First-principles data

## orthorhombic manganese phosphide (Pnma, orthorhombic), under uniaxial strain of +3% in the [010] direction
PBE results
a-axis lattice constant: 5.162 angstrom
length of lattice vector b: 3.249 angstrom
c-axis length: 5.794 angstrom
theoretical density: 5.872 g/cc
nearest-neighbor distance averaged over all atoms: 2.260 angstrom
shortest bond length from P to its first coordination sphere: 2.260 angstrom
experiment: MnP (Pnma): a = 5.251, b = 3.167, c = 5.91 Å (single crystal, 298 K, single-crystal X-ray diffraction, on the paper's own axes); unstrained MnP (Pnma): density = 5.706 g/cm³ (X-ray)

## Hf3CN2 (Cmmm, orthorhombic)
PET-OMat-S (machine-learned potential) results
transverse elastic wave velocity in the polycrystal: 3.504 km s⁻¹
θ_D from the mean sound velocity: 505.4 K